At the PBE level, the (100) facet of Al2GaAs3 in I-4m2 (film thickness 4.0 Å) shows an EA of 3.7 eV. At the PBE+D3 level, a sheet of InSe in R3m (1 layer) shows an EA of 4.3 eV. In experiments on InSe (layered, R3m), the electron affinity is 4.45 eV (few layers). According to HSE06, the (11-20) facet of SrAlSnH in P3m1 (film thickness 8.9 Å) has an EA of 3.3 eV. At the LDA level, a sheet of ordered Zn0.25Cd0.75Se in I-42m (5-layer-thick film) shows an EA of 5.1 eV.